C6H10N4O4 (P-1): calculated and measured properties

### Volume
| source | value | notes |
|---|---|---|
| experiment | 9.47 Å³/atom | 150 K, diffraction |
| experiment | 9.37 Å³/atom | 293 K, diffraction |
| r2SCAN+rVV10 | 8.52 Å³/atom | calculated |